Computed values

We ran DFT (LDA) on NaGe3P3 (space group Pmc21, No. 26) and found that its E_form is -0.17 eV per atom.
We ran AM05 on scheelite CaWO4 and found that its calculated Eg is 4.13 eV.
Measurements on MgS (Fm-3m) find a formation enthalpy of -346 kJ/mol (298.15 K). We ran RPBE on magnesium sulfide (MgS) (space group F-43m, No. 216) and found that its E_form is -1.39 eV per atom.
When lanthanum germanide (La5Ge3) (space group P63/mcm, No. 193) is calculated with DFT-r2SCAN, the spin moment per La atom is 0.15 Bohr magnetons.
We ran MACE-MPA-0 (a learned potential that was trained on PBE), at its own relaxed structure and not DFT's on CsCl-type ZrIr and found that its E_form is -0.76 eV per atom.
Experimentally, K4Si23 (Pm-3n) has a = 10.275 Å (clathrate I). When K4Si23 clathrate is calculated with BLYP, the length of lattice vector a is 10.513 Å.
When A15 V3Ga is calculated with SCAN (remark: in its own antiferromagnetic order), the net magnetization is 0.00 μB/atom.
Measurements on YbFeO3 (Pnma) find a = 5.557, b = 7.57, c = 5.233 Å (diffraction, on the paper's own axes). When orthoferrite YbFeO3 (space group Pnma, No. 62) is calculated with PBE+D3, the length of lattice vector a is 5.458 Å, the b lattice parameter is 7.424 Å and the cell parameter along the c axis is 5.205 Å.
When LiBH4 (space group Pnma) is calculated with PET-MAD (a learned potential that was trained on r²SCAN), at its own relaxed structure and not DFT's, the volume is 8.7 Å³ per atom.
Measurements on CuAl2 (I4/mcm) find a = 6.066, c = 4.874 Å (θ (tetragonal)). When θ-CuAl2 (space group I4/mcm, No. 140) is calculated with rVV10, the length of lattice vector a is 6.098 Å and the cell parameter along the c axis is 4.843 Å.
We ran r²SCANh on cerium ruthenium silicide (CeRu2Si2) (space group I4/mmm, No. 139) and found that its E_form is -1.05 eV per atom.
Measurements on LaGaO3 (Pnma) find a = 3.89 Å (perovskite, on the paper's own axes). When orthorhombic LaGaO3 (space group Pnma, No. 62) is calculated with vdW-DF-cx, the length of lattice vector a is 5.505 Å, the b lattice parameter is 7.786 Å and the cell parameter along the c axis is 5.518 Å.
We ran PBE0 on orthorhombic ZnAs and found that its calculated minimum vertical gap between the valence and conduction bands is 1.93 eV.
We ran B3LYP on C15 NbCo2 (space group Fd-3m, No. 227) and found that its spin moment per Nb atom is 0.02 Bohr magnetons and its spin moment per Co atom is 1.86 Bohr magnetons.
Experimentally, Eu3S4 (I-43d) has a volume of 22.14 Å³/atom (diffraction). We ran optB86b-vdW on europium sulfide (Eu3S4) (space group I-43d, No. 220) and found that its volume is 21.9 Å³ per atom.
When Al2SiO4(OH)2 (space group Pnma, No. 62) is calculated with r²SCANh, the volume is 8.1 Å³ per atom.